Simulation summary

Q: What does r²SCAN give for ZrTi₅O₈ (space group Cmmm)?
A: The computed band gap is 0.00 eV.

Task: estimate the r2SCAN+rVV10 result for Ga₃N₂As (space group R32).
Answer: lattice constant a 5.573 Å, lattice constant c 27.34 Å, density 4.229 g/cm³ and mean distance to the nearest neighbour 1.934 Å

Task: estimate the GGA-PBEsol result for GeSiO4 (space group Cc).
Answer: energy of formation -2.27 eV/atom

Q: What does r²SCAN give for CsTlRuBr₆ (space group F-43m)?
A: The density of states within about 0.2 eV of the Fermi level is 0.700 states/eV per atom, the spin polarisation near the Fermi level is -100 % and the largest spin moment on one atom is 1.469 μB.

Q: What does GGA-PBEsol give for Ni₂Ge₃Si (space group Aem2)?
A: The density of states within about 0.4 eV of the Fermi level is 0.355 states/eV per atom.

Task: estimate the vdW-DF2 result for AlO (space group Imm2) (-3% biaxial strain in the (010) plane, other dimensions held).
Answer: hole mass (harmonic mean over directions) 1.477 m_e, energy relative to the unstrained cell 23.29 meV/atom and mean in-plane stress, positive in tension -8.496 GPa

Q: What does r²SCAN give for MgZn₅O₆ (space group C222) (+0.8% biaxial strain parallel to (010))?
A: The lattice constant a is 4.593 Å, the lattice constant b is 13.50 Å, the lattice constant c is 4.605 Å, the density is 5.203 g/cm³, the mean distance to the nearest neighbour is 1.972 Å and the shortest distance from O to its first shell of neighbours is 1.962 Å.

Q: What does GGA-PBEsol give for CsAu (space group Pm-3m)?
A: The hole mass (harmonic mean over directions) is 0.137 m_e.

Q: What does PET-OMAD-S (machine-learned potential) give for NiPtBi₃ (space group P2₁/m) (ε_[001] = -1.5%, uniaxial)?
A: The volume is 22.9 Å³/atom.

Q: What does GGA-PBEsol give for Mn₂Ni₃ (space group R-3m) (-3.6% biaxial strain parallel to (10-10))?
A: The computed band gap is 0.00 eV.

Q: What does r2SCAN+D3(BJ) give for WV₂S₂Se₄ (space group Cm)?
A: The energy of formation is -0.83 eV/atom.

Task: estimate the GGA-PBEsol result for Ti₆PdSn (space group P-3).
Answer: density of states within about 0.4 eV of the Fermi level 1.152 states/eV per atom and energy relative to the Pm-3 order -23.24 meV/atom

Q: What does GLLB-SC give for AlGaN₂ (space group P3m1) (ε_[11-20] = -2.4%, uniaxial)?
A: The computed smallest direct gap is 3.934 eV.

Task: estimate the GGA-PBEsol result for BeCdO₂ (space group I-42d).
Answer: elastic constant C33 145.9 GPa, elastic constant C44 88.99 GPa, Poisson's ratio (Hill average) 0.327, longitudinal speed of sound in a polycrystal 6.095 km/s, transverse speed of sound in a polycrystal 3.089 km/s and elastic Debye temperature 472.2 K

Q: What does AM05 give for MnGe (space group P6/mmm) (spins alternating (0001) planes) (remark: doubtful: it includes the strain energy of another functional's geometry)?
A: The energy relative to the ferromagnetic start is 23.01 meV per Mn atom.

Q: What does r²SCAN give for TiMoIr₂Co₄ (space group Cmmm)?
A: The density of states within about 0.2 eV of the Fermi level is 0.589 states/eV per atom.

Task: estimate the PET-OMat-S (machine-learned potential) result for Sc₅Bi₄S (space group I4/mmm).
Answer: shear modulus (Hill average) 28.53 GPa, Young's modulus (Hill average) 73.74 GPa, elastic constant C11 92.15 GPa, elastic constant C12 57.88 GPa, elastic constant C13 27.06 GPa and elastic constant C33 124.3 GPa

Task: estimate the GGA-PBEsol result for Fe2Si (space group P-3m1) (+1% biaxial strain in the (0001) plane).
Answer: strain normal to the (0001) plane -0.592 %

Task: estimate the r²SCAN result for BaF₂ (space group P6₃/mmc) (at 8 GPa).
Answer: computed band gap 6.49 eV
In the lab, BaF2 (Fm-3m) at ambient pressure shows a band gap of 10.5 eV.

Q: What does HSE give for LaCoAuGa2 (space group P4/nmm) (remark: without LO-TO splitting)?
A: The top optical phonon is 241 cm-1.

Q: What does GGA-PBEsol give for trirutile WV₂O₆ (ε_[100] = +1.5%, uniaxial)?
A: The volume is 10.2 Å³/atom.
As measured, unstrained WV2O6 (P42/mnm) has a volume of 10.54 Å³/atom (diffraction).

Task: estimate the r2SCAN+D3(BJ) result for Sc₂Si₄O₁₁ (space group P-1) (at 6 GPa).
Answer: longest distance from O to its first shell of neighbours 1.807 Å and change in volume -9.700 %

Task: estimate the GGA-PBEsol result for BaBiO3 (space group Pm-3m) (at 6 GPa).
Answer: volume 15.9 Å³/atom
Experimentally, BaBiO3 (C2/m) at ambient pressure has a volume of 16.51 Å³/atom (diffraction).

Task: estimate the HSE result for AuTlCl4 (space group C2/m) (remark: doubtful: it includes the strain energy of another functional's geometry).
Answer: energy of formation -0.59 eV/atom